crystal  space group  system  theory  remark  result  measured
YInGa4Sc2N8  I-4m2  -  DFT (PBEsol)  -  directionally averaged hole effective mass (harmonic mean) 1.473 m0; mixing energy relative to InGa$_{2}$ScN$_{4}$ and YGa$_{2}$ScN$_{4}$ in the P-42m structure 2.186 meV atom⁻¹  -
Ge2BiSbTe5  Cm  (010) surface, 6.1 Å film  DFT (PBEsol)  -  electron affinity χ 3.82 eV  -
metallic rhodium  -  thin (111)-oriented layer, about 11 Å thick  DFT (PBEsol)  -  vacuum work function 5.31 eV  -
Sc3In3GaN7  Cm  neutral In vacancy (site 1 of 3), 42-atom cell, from the pure elements  DFT (PBE)  doubtful: it includes the strain energy of another functional's geometry  formation energy 3.69 eV  -
LaAlO3  Imma  Zr substituting for La, 1 in 8  DFT (PBEsol)  doubtful  largest on-site spin moment 0.549 μB  -
SnHfGe$_{2}$O$_{8}$  No. 82  -  DFT (PBE)  -  length of lattice vector a 4.879 Å; c-axis lattice parameter 10.77 Å  -
intermetallic Ni$_{2}$TaCo$_{6}$Al$_{3}$  No. 25  -  DFT (PBEsol)  -  total magnetic moment per atom 0.37 Bohr magnetons per atom  -
Ga$_{2}$In$_{2}$S$_{3}$Se  No. 6  $\mathrm{Pb_{In}}$ (next to 1 Ga, 2 S and 1 Se), 1 in 8  DFT (PBE)  -  computed width of the largest electronic gap close to E$_{F}$ 0.885 eV; computed occupied-unoccupied gap 0.114 eV  -
KMnAs (potassium manganese arsenide)  No. 129  -  DFT (PBE)  -  N(E) within ~0.4 eV of E$_{F}$ 0.099 states/eV per atom; largest on-site spin moment 3.823 μB  ordered moment = 4.03 μB (for Mn, at 14 K, by neutron diffraction)
yttrium hexaboride(111)  No. 221  4.7 Å film  DFT (PBEsol)  doubtful: the gap is so narrow that the bands may be crossed or inverted  computed direct band gap 0.028 eV  -
GaAlS$_{3}$ (gallium aluminum sulfide)  No. 2  neutral $\mathrm{S_{Al}}$, 30-atom cell  DFT (PBE)  -  total magnetization of the cell 0.999 μB; largest on-site spin moment 0.246 μB  -
rutile chromium(IV) oxide(001)  -  4.4 Å film  DFT (PBE)  -  electron affinity χ 5.93 eV  -
GaAlPSb  P3m1  -  PBEsol0  -  computed width of the largest electronic gap close to E$_{F}$ 1.019 eV; computed occupied-unoccupied gap 1.019 eV  -
defect stannite zinc gallium sulfide  -  -  DFT (r2SCAN)  -  length of lattice vector a 5.190 Å; c-axis lattice parameter 10.78 Å; volumetric mass density 3.809 g/cc; nearest-neighbor distance averaged over all atoms 2.298 Å; separation of the closest pair of atoms 2.293 Å  a = 5.297 Å (tetragonal, powder, XRD); ZnGa2S4 (phase not stated): density = 3.75 g/cm³ (direct experimental density, not x-ray)
white tin (elemental tin)  -  (110) face, 12.6 Å film  DFT (PBE)  -  vacuum work function 4.35 eV  Sn (β (white), I41/amd): work function = 4.42 eV (photoelectric)
tungsten sulfide selenide  No. 187  $\mathrm{Cl_{Se}}$ (site 1 of 2), 25% Cl  DFT (PBEsol)  doubtful  total magnetization of the cell 0.011 μB; largest on-site spin moment 0.009 μB  -